Calculated properties

formula	space group	system	functional	calculated smallest direct gap [eV]	measured
ordered In0.5Ga0.5N	R-3m	-	DFT (PBE)	0.700	In0.5Ga0.5N (alloy, wurtzite, P63mc): band gap 1.75 eV (film, 295 K, optical absorption)
ordered AlP0.5As0.5	P3m1	under +2.4% shear between [0001] and [1-100]	HSE06 hybrid DFT	2.675	-
ordered Cd0.75Hg0.25S0.5Se0.5	Pmm2	ε_biax = -0.75% in the (100) plane	B3LYP	1.585	-
cubic AlN	F-43m	-	revPBE+D3(BJ)	4.351	AlN (F-43m): smallest direct gap 5.93 eV (film, spectroscopic ellipsometry)
ordered In0.75Al0.25N	Pm	ε_biax = +3% in the (001) plane	HSE06@PBE	1.100	-
LiAg3I4	C2/m	-	HSE06 hybrid DFT	2.474	-
PbSi5N8	Pm	-	DFT (PBE)	1.638	-
SnCaHf2O6	Amm2	-	PBE0@PBE	5.145	-
4H-SiC	-	ε_biax = +2% in the (11-20) plane	PBE0@PBE	4.873	unstrained SiC (3C, F-43m): smallest direct gap 6.0 eV (298 K)
In5P2As3	Imm2	-	r²SCAN+D3(BJ)	0.406	In5P2As3 (alloy, F-43m): band gap 0.79 eV (film, 77 K, photoluminescence)
Zr3Si3N8	R3	-	HSE06@PBE	3.856	-
sphalerite ZnTe	-	ε_biax = +3.6% in the (001) plane	GW (G₀W₀@LDA)	1.369	unstrained ZnTe (F-43m): band gap 2.26 eV (298 K)
SnHf2O6	C2	-	DFT (PBEsol)	3.669	-
ordered MoS0.25Se1.75	P3m1	ε_biax = +2% in the (0001) plane	GFN1-xTB (tight binding)	0.495	-
Sn3TeSe5	P31m	-	DFT (PBEsol)	0.575	-
ordered MoSe1.5Te0.5	P3m1	under biaxial strain of +1% in the (0001) plane, other dimensions fixed	PBE0@PBE	2.243	MoSe1.5Te0.5 (alloy, P63/mmc): optical gap 1.42 eV (1 layer, photoluminescence peak)
La2ScAlO6	P-6m2	-	AM05	3.318	-
ordered In0.5Ga0.5P	P3m1	-	DFT-LDA	0.301	In0.5Ga0.5P (alloy, F-43m): band gap 1.9 eV (298 K, direct, random alloy (disordered Ga/In))
LiCuIn2S4	I-4	-	PBE0+D4	2.525	-
Pb3Zr2TiO9	Pm	-	HSE06 hybrid DFT	4.134	-
InAl2AsSb2	I-4m2	-	DFT-LDA	0.368	-
Ge3SnO4	-	sheet	SCAN	3.228	-
SnSe2	-	two-dimensional structure, +3% in-plane biaxial strain	r2SCAN meta-GGA	1.443	-
Ga2AlAs3	P3m1	lattice parameters set to Ga2AlP3 values	GW (G₀W₀@LDA)	2.374	-